Computed values

1. InTe (indium telluride) [P-6m2]: PBEsol+D3(BJ) (remark: doubtful: the gap is so narrow that the bands may be crossed or inverted) calculated Eg 0.10 eV [lab value: InTe (tetragonal TlSe-type, I4/mcm): band gap = 0.4 eV (77 K, scanning tunnelling spectroscopy)]